{"compound": "As5 Gd1 Ni9", "space_group": "P63/mmc", "method": "PBE+U", "highest spin magnetic moment among all atomic sites [Bohr magnetons]": 6.940}
{"compound": "Al1 As1 Ga1 N1", "space_group": "P3m1", "system": "-3% biaxial strain in (0001), no Poisson relaxation", "method": "DFT (LDA)", "remark": "doubtful", "total DOS at the Fermi energy [states/eV per atom]": 0.149}
{"compound": "Ni1 Zr2", "space_group": "I4/mcm", "system": "pressurized to 1.5 GPa", "method": "DFT-PBEsol", "V/N [Å3/atom]": 17.5, "measured": "Ni1 Zr2 (I4/mcm) at ambient pressure: volume 18.32 Å³/atom (diffraction)"}
{"compound": "Janus SnSSe", "space_group": "P3m1", "system": "-1.5% biaxial strain in the (0001) plane", "method": "HSE06@PBE", "theoretical minimum direct band gap [eV]": 2.110}